| Crystal | Symmetry | System | expt. | Theory | Remark | Calculated band gap [eV] |
|---|---|---|---|---|---|---|
| cubic hafnium(IV) nitride | I-43d, cubic | - | band gap 1.8 eV (at an unstated temperature, by x-ray absorption and emission) | HSE06, corrected for spin-orbit coupling | - | 1.83 |
| RuGa2 | Fddd, orthorhombic | - | band gap 0.42 eV | HSEsol | - | 0.59 |
| ScSI | Pmmn, orthorhombic | - | - | r2SCAN+rVV10 | - | 1.99 |
| chalcopyrite zinc silicon arsenide | - | - | band gap 1.7 eV (chalcopyrite, 298 K) | PBE0 | - | 2.42 |
| indium hydroxide (In(OH)3) | R-3, rhombohedral | - | In(OH)3 (Im-3): band gap 5.15 eV | PBE0 | - | 5.38 |
| Yb2CdS4 | Fd-3m, cubic | - | band gap 2.5 eV (spinel) | r2SCAN0 | - | 3.10 |
| PdSe | P42/mbc | on the r2SCAN structure | PdSe (P42/m): band gap 0.2 eV (thermal gap) | G0W0@PBE | - | 0.57 |
| rock-salt RbBr | Fm-3m | - | band gap 7.51 eV (NaCl structure) | HSE06+D3 | - | 5.61 |
| triclinic copper tungstate | P-1, triclinic | - | band gap 2.3 eV | r2SCANh | - | 2.74 |
| BaV2O6·H2O | P212121, orthorhombic | geometry optimized with r2SCAN | - | HSE06 | - | 4.73 |
| Rb2CuVS4 | Fddd, orthorhombic | geometry: r2SCAN-rVV10 | - | HSE06 | - | 2.32 |
| wolframite nickel tungstate | - | - | band gap 2.97 eV (wolframite) | PBE+D3 | - | 1.13 |
| FeGe(OH)6 | P1 | - | - | HSE06+D3 | D3 may have made this false | 3.46 |
| CsErZnSe3 | Cmcm, orthorhombic | geometry: r2SCAN-rVV10 | optical gap 2.56 eV (for the face normal to the 10.9 Å axis, at an unstated temperature, by optical absorption, on a single crystal) | PBEsol-1/2 | 4f levels left out | 3.55 |
| Cs2SnI6 | Fm-3m | - | - | LDA | - | 0.00 |
| Li2EuGeS4 | I-42m | - | band gap 2.54 eV | PBE0 | - | 2.93 |